Computed values

Experiment gives unstrained WO3 (P21/c) a volume of 13.24 Å³/atom (diffraction). With r2SCAN, we obtain for monoclinic WO3 in P21/c, No. 14 (-2% uniaxial strain along [100]) a volume of 13.2 Å³ per atom.

Calculations on Mo5RuRhAl in Pmm2 with HISS yield a volume of 14.6 Å³ per atom.

Calculations on MoRu in Pmmn, No. 59 with r2SCAN yield a volume of 14.7 Å³ per atom.

With MACE-MPA-0 (machine-learned potential), we obtain for Co5Si in P2/m, No. 10 a volume of 10.7 Å³ per atom.

With LDA, we obtain for HfTiO in P3m1, No. 156 a volume of 13.2 Å³ per atom.

Calculations on Ti3Fe2Ga3 in P-62m with BEEF-vdW yield a volume of 14.6 Å³ per atom.

Calculations on Cs2N3Br in P4/mbm with PET-OMat-S (machine-learned potential) yield a volume of 29.1 Å³ per atom.

With PET-MAD-S 1.6 (machine-learned potential), we obtain for PbAu2ZnGa in P3m1 (remark: doubtful: it relaxed to a cell whose proportions differ from the given one's by over 8%) a volume of 21.9 Å³ per atom.